Simulation summary

According to GGA-PBEsol, neutral Se(S) in Y2SSe2 (P-6m2) (35-atom supercell, -1% in-plane biaxial strain, (0001)-oriented in the ordered crystal's frame) has a computed largest gap near E_F of 0.711 eV and a computed energy gap between occupied and unoccupied states of 0.711 eV.
At the HSE03 level, neutral Al(In) in Sc2InAlN4 (Pmm2) (periodic cell with 32 atoms) shows a computed largest gap near E_F of 2.133 eV and a computed energy gap between occupied and unoccupied states of 2.133 eV.
According to rev-vdW-DF2, Se substituting for Te (next to 3 Bi) in GeBiSbTe4 (R3m) (1 in 16) has a computed largest gap near E_F of 0.366 eV and a computed energy gap between occupied and unoccupied states of 0.366 eV. As measured, undoped GeBiSbTe4 (trigonal, R-3m) has a band gap of 0.2 eV.
At the PBE+D4 level, Al2InGaO6 (R3) shows a computed largest gap near E_F of 3.201 eV and a computed energy gap between occupied and unoccupied states of 3.201 eV.
According to PBE0, Na3Li3CdBr8 (C2/m) has a computed largest gap near E_F of 5.348 eV and a computed energy gap between occupied and unoccupied states of 5.348 eV.
At the r²SCAN level, cubic perovskite SrTiO3 shows a computed largest gap near E_F of 2.291 eV and a computed energy gap between occupied and unoccupied states of 2.291 eV. In the lab, it shows a band gap of 3.25 eV (perovskite, ellipsometry).
According to HSE06@PBE, C substituting for N in willemite-II Si3N4 (I-43d) (1 in 16) has a computed largest gap near E_F of 2.413 eV, a computed energy gap between occupied and unoccupied states of 2.288 eV, a total magnetic moment per cell of 1 μ_B and a maximum atom-resolved spin moment of 0.223 μ_B. When undoped Si3N4 (amorphous) is measured, the band gap is 5.0 eV (approximate value).
According to r²SCAN, MgZnO2 (Pmc21) has a computed largest gap near E_F of 2.660 eV and a computed energy gap between occupied and unoccupied states of 2.660 eV. When Mg0.5Zn0.5O (alloy) is measured, the band gap is 4.5 eV (film, metastable solid solution).
According to PBEsol0, neutral V(Cs) in B1 CsCl (periodic cell with 32 atoms) (remark: doubtful: the run may have ended in a false, metastable or unconverged electronic or spin state) has a computed largest gap near E_F of 4.198 eV, a computed energy gap between occupied and unoccupied states of 2.729 eV, a total magnetic moment per cell of 0.999 μ_B and a maximum atom-resolved spin moment of 0.111 μ_B. In the lab, undoped CsCl (Pm-3m) shows a band gap of 8.3 eV.
At the PBE+U level, BaSrTi2O6 (P4mm) shows a computed largest gap near E_F of 2.125 eV and a computed energy gap between occupied and unoccupied states of 2.125 eV. Experimentally, Ba0.5Sr0.5TiO3 (alloy, Pm-3m) has an optical gap of 3.2 eV (film, spin-coated at 8000 rpm on Si, annealed at 850 C, Tauc plot from reflectance).
At the r2SCANh level, Mg(Si) (site 4 of 4) in GeSi4 (R-3m) (Mg doping level: 4.17%) shows a computed largest gap near E_F of 0.267 eV and a computed energy gap between occupied and unoccupied states of 0.000 eV. In experiments on Si0.8Ge0.2 (alloy, amorphous), the optical gap is 1.62 eV (film, hydrogenated (a-Si1-xGex:H), glow discharge).
According to GGA-PBEsol, MgZn3S2Se2 (P3m1) has a computed largest gap near E_F of 1.474 eV and a computed energy gap between occupied and unoccupied states of 1.474 eV.
According to HSE, S substituting for I (site 3 of 6) in 6H-PbI2 (P3m1) (1 in 24) has a computed largest gap near E_F of 2.691 eV, a computed energy gap between occupied and unoccupied states of 0.000 eV, a total magnetic moment per cell of 1 μ_B and a maximum atom-resolved spin moment of 0.235 μ_B. When undoped PbI2 (P-3m1) is measured, the band gap is 2.34 eV (298 K).
According to GGA-PBEsol, neutral H(i) in Al2PAs (R3m) (periodic cell with 28 atoms) (remark: doubtful: the moment doesn't fit the electron count, so bands are partly filled on this k-mesh) has a computed largest gap near E_F of 1.028 eV and a computed energy gap between occupied and unoccupied states of 0.000 eV.
At the HSE06@PBE level, neutral W(i) in 2H-WSe2 (periodic cell with 24 atoms) (remark: doubtful: the cells may differ in a second way, such as a distortion that only some of them made, so their differences needn't come from the stated change) shows a computed largest gap near E_F of 0.600 eV and a computed energy gap between occupied and unoccupied states of 0.600 eV. Experiment gives undoped WSe2 (2H, P63/mmc) a band gap of 1.3 eV (time-resolved ARPES).
According to LDA, Ga3YN4 (P-43m) has a computed largest gap near E_F of 1.384 eV and a computed energy gap between occupied and unoccupied states of 1.384 eV.